DFT results

Rh5NiAl4 (P4/mmm), (110) surface, 6.3 Å film by HSE06 → calculated energy gap 0.0 eV
Fr2NiH3F (Fmm2) by HSE06 → calculated energy gap 3.2 eV
orthorhombic B4NbTi2(010) (Immm), 8.1 Å film by LDA → calculated energy gap 0.0 eV
monoclinic Al2In2STe5 (Cm) by evGW0@r2SCAN → calculated energy gap 1.2 eV
monoclinic AgCu9(100) (C2/m), 4.0 Å film by r2SCAN+D4 → calculated energy gap 0.0 eV
BiInSb2Te6 (Pm), sheet, 1 layer by r2SCAN+rVV10 → calculated energy gap 0.4 eV
monoclinic BeMgSe2(010) (Cm), 7.7 Å film by HISS → calculated energy gap 4.3 eV
cubic As3B4P (P-43m) by GW (G0W0@HSE06) → calculated energy gap 2.1 eV
tetragonal Ga2MgTi2(101) (P4/mbm), 9.2 Å film by PBEsol → calculated energy gap 0.0 eV
trigonal Au3Rh2Zn4 (P-3m1) by HSE06 → calculated energy gap 0.0 eV
orthorhombic uranous-uranic oxide (U3O8) (Cmmm), (100) face, 10.4 Å film by HSE06 (remark: doubtful) → calculated energy gap 1.2 eV; vs experiment: U3O8 (Amm2): band gap 1.89 eV (film, UV-vis spectroscopy)
monoclinic Cu2Pd2Sn(110) (C2/m), 10.1 Å film by optB88-vdW → calculated energy gap 0.0 eV
rhombohedral In4MgNi2(10-11) (R-3m), 7.4 Å film by r2SCAN → calculated energy gap 0.0 eV
orthorhombic Hf3MgN (Cmcm) by HSE12s → calculated energy gap 0.0 eV
Ta3Ni2 (I4/mmm), (110) surface, 4.5 Å film by PBEsol+DMFT → calculated energy gap 0.0 eV
tetragonal Ag2AuMg3 (P4/mmm) by HSE06 → calculated energy gap 0.0 eV
tetragonal Ag2CaS4Sn (I-42m) by HSE06 → calculated energy gap 2.1 eV
tetragonal Nb2Ta(001) (I4/mmm), 14.8 Å film by PBEsol → calculated energy gap 0.0 eV
tetragonal BiLa2Te(110) (I4_1/amd), 9.2 Å film by HSE06 → calculated energy gap 0.0 eV
tetragonal AgAlCuTi (P4mm) by PBEsol → calculated energy gap 0.0 eV
Hf4C2SiGe (P-6m2), (11-20) surface, 4.9 Å film by r2SCAN+D3(BJ) → calculated energy gap 0.0 eV
SrHgO2 (R-3m) by BLYP → calculated energy gap 2.4 eV
monoclinic Ca2InZn3(010) (Cm), 4.5 Å film by HSEsol → calculated energy gap 0.0 eV
monoclinic Pt3S3SeTe2 (Cm) by HSE06+D3(BJ) → calculated energy gap 0.0 eV